Computed values

MgY2Sc, film, in (110) orientation,, approximately 7 Å thick by GGA-PBEsol → lattice constant a 4.966 Å, lattice constant b 8.799 Å, mean distance to the nearest neighbour 3.189 Å, height between the outermost atoms 4.829 Å
Li2O (Fm-3m), Cd substituting for Li, 6.25% Cd by r²SCAN → lattice constant a 4.757 Å, mean distance from the doped site to its 4 nearest neighbours 2.253 Å, change in volume per atom 12.56 %
Sr2Au3CuGa4 (#21) by r²SCAN → lattice constant a 6.299 Å, lattice constant b 6.300 Å, lattice constant c 10.48 Å
UPb2 (#65) by GGA-PBEsol → lattice constant a 4.475 Å, lattice constant b 14.76 Å, lattice constant c 4.783 Å, density 13.72 g/cm³, mean distance to the nearest neighbour 3.234 Å, shortest distance between two atoms 3.181 Å
SnGe5Se3Te3 (#8), arsenic-on-selenium substitution (As_Se) (next to 6 Ge), site fraction 1/9 by r²SCAN → lattice constant a 14.67 Å, lattice constant b 4.057 Å, lattice constant c 12.09 Å, mean distance from the doped site to its 6 nearest neighbours 2.821 Å, change in volume per atom -2.184 %
ScCu2InO4 (#12), titanium-on-scandium substitution (Ti_Sc), site fraction 1/4 by r²SCAN → lattice constant a 11.61 Å, lattice constant b 3.243 Å, lattice constant c 11.29 Å, mean distance from the doped site to its 6 nearest neighbours 2.072 Å, change in volume per atom -0.810 %
BaIrGe3 (#107), lead-on-germanium substitution (Pb_Ge) (4-fold site), site fraction 1/15 by r²SCAN → lattice constant a 4.605 Å, lattice constant c 10.31 Å, mean distance from the doped site to its 4 nearest neighbours 2.816 Å, change in volume per atom 2.559 %
W2S2SeTe (#156), polonium-on-tellurium substitution (Po_Te) (site 1 of 2), site fraction 1/8 by r²SCAN+rVV10 → lattice constant a 3.287 Å, lattice constant c 26.28 Å, mean distance from the doped site to its 3 nearest neighbours 2.788 Å, change in volume per atom 0.237 %
Sr18Al17SnSi36 (R3m) by r²SCAN → lattice constant a 12.39 Å, lattice constant c 37.36 Å
In3Al2NP4 (#8) by r²SCAN → lattice constant a 6.796 Å, lattice constant b 3.923 Å, lattice constant c 16.16 Å
ordered Hg0.6Zn0.4Te (#44) by HSE → lattice constant a 4.516 Å, lattice constant b 22.57 Å, lattice constant c 6.405 Å, density 6.971 g/cm³, mean distance to the nearest neighbour 2.719 Å, shortest distance between two atoms 2.664 Å
ZnO (Cm) by GGA-PBEsol → lattice constant a 5.594 Å, lattice constant b 3.231 Å, lattice constant c 10.66 Å, density 5.702 g/cm³, mean distance to the nearest neighbour 1.974 Å, mean distance from Zn to its 4 nearest neighbours 1.974 Å; vs experiment: ZnO (P63mc): density 5.61 g/cm³ (theoretical density)
MnFe2Ni2 (#123), chromium-on-iron substitution (Cr_Fe) (next to 4 Fe, 4 Mn and 4 Ni), with 12.5% chromium by r²SCAN (remark: doubtful) → lattice constant a 2.594 Å, lattice constant c 17.66 Å, mean distance from the doped site to its 12 nearest neighbours 2.612 Å, change in volume per atom 0.580 %
Hf2WTiO8 (C2) by r²SCAN (remark: doubtful: the cell's symmetry or starting geometry may have kept it from a lower structure) → lattice constant a 5.560 Å, lattice constant b 10.15 Å, lattice constant c 5.555 Å
HfTa2Te6 (#12) by r²SCAN+D3(BJ) → lattice constant a 15.02 Å, lattice constant b 3.765 Å, lattice constant c 9.507 Å, density 8.605 g/cm³, mean distance to the nearest neighbour 2.794 Å, β of the conventional cell 110.4 °
AsS2 (P21), Ni substituting for S (site 4 of 8), 1 in 16 by r²SCAN+rVV10 → lattice constant a 7.227 Å, lattice constant b 9.717 Å, lattice constant c 8.060 Å, mean distance from the doped site to its nearest neighbour 2.130 Å, change in volume per atom -0.540 %
Ba2Ag5BiS6 (#12), selenium-on-sulfur substitution (Se_S) (next to 1 Ag, 3 Ba and 2 Bi), site fraction 1/18 by r²SCAN → lattice constant a 13.88 Å, lattice constant b 4.248 Å, lattice constant c 11.36 Å, mean distance from the doped site to its 6 nearest neighbours 3.090 Å, change in volume per atom 0.525 %
Cu3FeS4 (#121) by GGA-PBEsol → lattice constant a 5.142 Å, lattice constant c 10.14 Å; vs experiment: a = 5.26, c = 10.46 Å (powder X-ray diffraction)
BaB6 (Pm-3m) by r²SCAN → lattice constant a 4.267 Å; vs experiment: a = 4.28 Å (CaB6 type, X-ray diffraction)
delta-WN (P-6m2), Bi substituting for W, 1 in 18 by r²SCAN → lattice constant a 2.869 Å, lattice constant c 3.000 Å, mean distance from the doped site to its 6 nearest neighbours 2.453 Å, change in volume per atom 4.990 %
MnHfAs2 (#164) by r²SCAN → lattice constant a 3.758 Å, lattice constant c 12.42 Å
Ba2Au4Ga3Sn (P-4m2) by r²SCAN → lattice constant a 4.744 Å, lattice constant c 10.54 Å
Zr3V3C (Fd-3m) by r²SCAN → lattice constant a 12.22 Å
MgLa2 (I4/mmm) by r²SCAN → lattice constant a 4.022 Å, lattice constant c 12.36 Å
Rb3NiO2 (#92) by r²SCAN → lattice constant a 6.279 Å, lattice constant c 14.50 Å; vs experiment: a = 6.264, c = 14.742 Å (303 K, powder X-ray diffraction)
MgCu2-type NpNi2 by GGA-PBEsol (remark: doubtful) → lattice constant a 6.930 Å; vs experiment: a = 7.098 Å (powder diffraction)
ZrAu2Ga (#225), cadmium-on-gold substitution (Cd_Au), site fraction 1/16 by r²SCAN → lattice constant a 6.636 Å, mean distance from the doped site to its 8 nearest neighbours 2.991 Å, change in volume per atom 0.747 %
Fe3SnGe, film, in (10-11) orientation,, approximately 8 Å thick, indexed in the unit cell of the ordered structure by GGA-PBEsol → lattice constant a 5.022 Å, lattice constant b 13.51 Å, mean distance to the nearest neighbour 2.447 Å, height between the outermost atoms 7.458 Å
In3BN4 (#186), gallium-on-boron substitution (Ga_B), with 16.7% gallium by HSE → lattice constant a 6.609 Å, lattice constant c 5.371 Å, mean distance from the doped site to its 4 nearest neighbours 1.936 Å, change in volume per atom 2.459 %
TaS2 (R-3m), Ru substituting for Ta, 12.5% Ru by r²SCAN+rVV10 → lattice constant a 3.357 Å, lattice constant c 36.04 Å, mean distance from the doped site to its 6 nearest neighbours 2.422 Å, change in volume per atom -0.501 %
Mg5ZnGa6 (#71), indium-on-magnesium substitution (In_Mg) (site 1 of 3), site fraction 1/15 by r²SCAN → lattice constant a 4.211 Å, lattice constant b 8.143 Å, lattice constant c 12.71 Å, mean distance from the doped site to its 12 nearest neighbours 2.994 Å, change in volume per atom 0.978 %
InGa6P7 (#160) by r²SCAN → lattice constant a 3.897 Å, lattice constant c 67.04 Å